Simulation summary

1. orthorhombic Fe1 Ga1 Si1 (space group Pmmm, orthorhombic): r²SCAN+rVV10 largest atomic moment 1.67 μB, magnetisation 0.00 T, size of the spin polarisation at Fermi level 0.00 %, lead of parallel spins over the best other order -97 meV per magnetic atom
2. monoclinic O17 V7 Zn1 (space group C2/m, monoclinic): r²SCAN+U (remark: the magnetic order is undecided) largest atomic moment 0.70 μB, magnetisation 0.10 T, lead of parallel spins over the best other order 0.0 meV per magnetic atom
3. Ca3MnN3 (space group C2/m): r2SCAN meta-GGA largest atomic moment 1.77 μB, magnetisation 0.00 T
4. rhombohedral B2 Hf1 Mn1 O6 (space group R-3, rhombohedral): r²SCAN+U largest atomic moment 4.34 μB, magnetisation 0.00 T, lead of parallel spins over the best other order -1 meV per magnetic atom
5. triclinic Mn7 O24 Tl1 Y8 (space group P-1, triclinic): r²SCAN+U largest atomic moment 3.40 μB, magnetisation 0.70 T, lead of parallel spins over the best other order 5 meV per magnetic atom
6. orthorhombic Li1 Ni1 O4 V1 (space group Pnma, orthorhombic): r²SCAN+U largest atomic moment 1.69 μB, magnetisation 0.00 T, lead of parallel spins over the best other order -16 meV per magnetic atom
7. Ca2MnIr2 (space group Immm): r2SCAN meta-GGA largest atomic moment 3.79 μB, magnetisation 0.00 T, size of the spin polarisation at Fermi level 0.00 %, lead of parallel spins over the best other order -61 meV per magnetic atom
8. rhombohedral Ca4 Fe14 O25 (space group R32, rhombohedral): r²SCAN+U largest atomic moment 3.98 μB, magnetisation 0.47 T, lead of parallel spins over the best other order -112 meV per magnetic atom
9. trigonal Ag1 N1 Ti2 (space group P-3m1, trigonal): r2SCAN meta-GGA (remark: the magnetic order is undecided) largest atomic moment 0.18 μB, magnetisation 0.03 T, size of the spin polarisation at Fermi level 7 %, lead of parallel spins over the best other order 0.2 meV per magnetic atom
10. Sr2FeCrO5 (space group Pmc21): r²SCAN+U largest atomic moment 3.69 μB, magnetisation 0.00 T, lead of parallel spins over the best other order -131 meV per magnetic atom
11. monoclinic In8 Mo1 Sb15 Sn3 Te1 Zn4 (space group Cm, monoclinic): r²SCAN+rVV10 (remark: the magnetic order is undecided) largest atomic moment 2.11 μB, magnetisation 0.03 T, size of the spin polarisation at Fermi level 98 %, lead of parallel spins over the best other order 1.3 meV per magnetic atom
12. Mn2GaC MAX phase (space group P63/mmc, hexagonal): r2SCAN meta-GGA largest atomic moment 2.38 μB, magnetisation 0.00 T, size of the spin polarisation at Fermi level 0.00 %, lead of parallel spins over the best other order -21 meV per magnetic atom; vs experimental value: Mn2GaC (P63/mmc): ordered moment 1.51 μB (film, 150 nm, for Mn, 300 K, neutron diffraction)
13. cubic Hg24 Mg7 Rh1 Se32 (space group P-43m, cubic): r²SCAN+rVV10 largest atomic moment 1.49 μB, magnetisation 0.00 T, size of the spin polarisation at Fermi level 0.00 %, lead of parallel spins over the best other order -10 meV per magnetic atom
14. orthorhombic In1 O4 W1 (space group Cmmm, orthorhombic): r²SCAN+U (remark: the magnetic order is undecided) largest atomic moment 0.45 μB, magnetisation 0.16 T, lead of parallel spins over the best other order 0.0 meV per magnetic atom
15. hexagonal Co3 Ge1 Sc2 (space group P63/mmc, hexagonal): r2SCAN meta-GGA largest atomic moment 1.64 μB, magnetisation 0.48 T, size of the spin polarisation at Fermi level 2 %, lead of parallel spins over the best other order 5.4 meV per magnetic atom
16. trigonal Co1 Mn1 Te2 (space group P-3m1, trigonal): r2SCAN meta-GGA largest atomic moment 4.25 μB, magnetisation 0.82 T, size of the spin polarisation at Fermi level 92 %, lead of parallel spins over the best other order 38 meV per magnetic atom
17. ThV2Si2N (space group P4/mmm): r2SCAN meta-GGA largest atomic moment 0.66 μB, magnetisation 0.00 T, size of the spin polarisation at Fermi level 0.00 %, lead of parallel spins over the best other order -14 meV per magnetic atom
18. triclinic La1 N8 O24 Sr15 Ta7 Tc1 (space group P1, triclinic): r²SCANh (remark: the magnetic order is undecided) largest atomic moment 1.60 μB, magnetisation 0.04 T
19. tetragonal Al1 Fe13 (space group P4/mmm, tetragonal): r2SCAN meta-GGA largest atomic moment 2.83 μB, magnetisation 2.37 T, size of the spin polarisation at Fermi level 56 %, lead of parallel spins over the best other order 5 meV per magnetic atom
20. cubic Ni3 Zn1 (space group Pm-3m, cubic): r2SCAN meta-GGA largest atomic moment 0.54 μB, magnetisation 0.39 T, size of the spin polarisation at Fermi level 57 %, lead of parallel spins over the best other order 49 meV per magnetic atom
21. orthorhombic B5 C1 Mn6 (space group Amm2, orthorhombic): r2SCAN meta-GGA largest atomic moment 2.43 μB, magnetisation 1.59 T, size of the spin polarisation at Fermi level 8 %, lead of parallel spins over the best other order 7 meV per magnetic atom
22. monoclinic Ag1 Cu4 O8 Pt3 (space group P2/m, monoclinic): r2SCAN meta-GGA largest atomic moment 0.61 μB, magnetisation 0.06 T, size of the spin polarisation at Fermi level 31 %, lead of parallel spins over the best other order -23 meV per magnetic atom
23. Na3HgRu4O12 (space group R3): r2SCAN meta-GGA (remark: the magnetic order is undecided) largest atomic moment 1.40 μB, magnetisation 0.01 T, size of the spin polarisation at Fermi level 18 %, lead of parallel spins over the best other order -104 meV per magnetic atom
24. Ba7ZnFe8As16O44 (space group Pm): r²SCAN+U largest atomic moment 3.73 μB, magnetisation 0.00 T, lead of parallel spins over the best other order -177 meV per magnetic atom
25. Ta16S33 (space group R3m): r²SCAN+rVV10 (remark: the magnetic order is undecided) largest atomic moment 0.31 μB, magnetisation 0.03 T, size of the spin polarisation at Fermi level 16 %, lead of parallel spins over the best other order -10 meV per magnetic atom
26. CrUO4 (space group Pbcn): r²SCAN+U largest atomic moment 2.39 μB, magnetisation 0.63 T, lead of parallel spins over the best other order 4 meV per magnetic atom
27. monoclinic O48 Sb1 W12 Y11 (space group Cm, monoclinic): r²SCAN+U largest atomic moment 0.88 μB, lead of parallel spins over the best other order 1 meV per magnetic atom
28. Rb4P3 (space group Cmcm): r²SCAN+rVV10 largest atomic moment 0.12 μB, magnetisation 0.00 T
29. triclinic Mn1 O14 Rb3 Rh2 Sn4 (space group P-1, triclinic): r2SCAN meta-GGA (remark: the magnetic order is undecided) largest atomic moment 3.30 μB, magnetisation 0.12 T, lead of parallel spins over the best other order 0.0 meV per magnetic atom
30. ScMnCo (space group P4mm): r2SCAN meta-GGA (remark: the magnetic order is undecided) largest atomic moment 3.96 μB, magnetisation 0.00 T, size of the spin polarisation at Fermi level 0.00 %, lead of parallel spins over the best other order -87 meV per magnetic atom
31. tetragonal Cr4 Ga8 Y1 (space group I4/mmm, tetragonal): r2SCAN meta-GGA largest atomic moment 3.02 μB, magnetisation 0.00 T, size of the spin polarisation at Fermi level 0.00 %, lead of parallel spins over the best other order -288 meV per magnetic atom
32. Heusler Fe2TiAl: r2SCAN meta-GGA largest atomic moment 0.79 μB, magnetisation 0.23 T, size of the spin polarisation at Fermi level 93 %, lead of parallel spins over the best other order 26 meV per magnetic atom; vs experimental value: Fe2TiAl (phase not stated): saturation moment per atom 0.0275 μB (4.2 K)